Calculated properties

* hexagonal LiCuS [P63/mmc], (11-20) slab, film thickness 3.9 Å: DFT-r2SCAN ionization potential 4.20 eV
* tetragonal LiCaSb [P4/nmm], bismuth dopant on an antimony site, (001) biaxial strain ε∥ = +1% (ordered-cell indexing), 1 of 8 sublattice sites: DFT (LDA) (remark: doubtful: it includes the strain energy of another functional's geometry) substitution energy 0.32 eV
* HfNb2CN2 [P-3m1]: DFT-PBE density of states within about 0.4 eV of the Fermi level 0.376 states/eV per atom
* AlGa3PAs3 [Pm]: GFN1-xTB (tight binding) volume 23.0 Å³ per atom
* tetragonal Sr2RuHfO6 [I4/m], fluorine dopant on an oxygen site (4-fold site), x_F = 8.33%: AM05 (remark: doubtful: the average over energy may be far from the value at the Fermi level itself, and can even change the other way) density of states within about 0.4 eV of the Fermi level 0.345 states/eV per atom, spin polarisation near the Fermi level -57.80 %
* orthorhombic Si3C2Ge [Imm2], (1 0 0) slab, film thickness 6.2 Å: DFT-PBEsol ionization potential 5.18 eV
* trigonal HfZrSe2Te2 [P3m1], neutral hydrogen at an interstitial site, 24-atom supercell, elemental reference states: PET-OMat-S (machine-learned potential) (remark: doubtful: it includes the strain energy of another functional's geometry) formation energy 0.63 eV
* rhombohedral NbSiC2 [R3m], (11-20) slab, film thickness 6.4 Å: DFT-PBE (remark: doubtful: the gap is so narrow that the bands may be crossed or inverted) theoretical band gap 0.07 eV
* rhombohedral Bi2Te3 [R-3m]: PBEsol+D3(BJ) volume 32.4 Å³ per atom [lab value: volume 33.87 Å³/atom (diffraction)]
* monoclinic W2S3Se [Pm], freestanding sheet, 2 monolayers: r²SCAN+rVV10 (remark: doubtful) ionization potential 5.04 eV
* trigonal InGa2B3N3P3 [P31m]: PET-MAD-S 1.6 (machine-learned potential) formation energy -0.44 eV per atom
* γ-CuI [F-43m], (110) surface, 19.0 Å film: DFT-PBEsol ionization potential 4.61 eV [lab value: CuI (F-43m): ionisation energy 6 eV (photoemission threshold)]
* In, slab cut parallel to the (110) plane, thickness ~13 Å, W replacing the outermost In atoms: PW91 density of states within about 0.2 eV of the Fermi level 1.139 states/eV per atom
* orthorhombic InBr [Cmcm], mercury dopant on an indium site, sublattice concentration 1/12: DFT-PBEsol (remark: doubtful: it includes the strain energy of another functional's geometry) substitution energy 0.53 eV
* CaF2 [Fm-3m], (111) surface, 12.6 Å film: DFT-r2SCAN theoretical smallest direct gap 7.817 eV [lab value: bulk CaF2 (Fm-3m): smallest direct gap 12.1 eV (far-UV reflectance)]
* wurtzite InN [P63mc], neutral carbon at an interstitial site, 36-atom supercell, In-rich conditions: DFT (LDA) (remark: doubtful: it includes the strain energy of another functional's geometry) formation energy 4.06 eV
* CaCO, (100) film, about 9 Å thick, with B for the outermost C: DFT-PBEsol density of states within about 0.2 eV of the Fermi level 0.471 states/eV per atom
* 4H-SnS2, freestanding sheet, 2 monolayers: PBE+D3(BJ) mean distance to the nearest neighbour 2.580 Å, height between the outermost atoms 8.821 Å, mean spacing of the layers 5.857 Å
* galena (PbS) [Fm-3m]: DFT-HSE06 theoretical band gap 0.76 eV [lab value: band gap 0.41 eV (cubic, 298 K)]
* orthorhombic GeO2 [C2221], (1 1 0) slab, film thickness 13.2 Å: PBE+D3(BJ) electron affinity 6.28 eV
* monoclinic In2AlGaN4 [Pm]: CHGNet 0.3.0 (machine-learned potential) bulk modulus 138 GPa
* Ruddlesden–Popper Sr3Ti2O7 [I4/mmm], La substituting for Sr (12-fold site), 1 in 6: DFT-PBE (remark: doubtful: the moment doesn't fit the electron count, so bands are partly filled on this k-mesh) net spin moment of the cell 0.697 μB, largest spin moment on one atom 0.116 μB
* orthorhombic RbNaO2 [Pmmn]: MACE-MPA-0 (machine-learned potential) elastic Debye temperature 255.5 K
* orthorhombic ZrMoS4 [Pmmn]: PBE+D3(BJ) lattice constant a 3.317 Å, lattice constant b 11.75 Å, lattice constant c 5.861 Å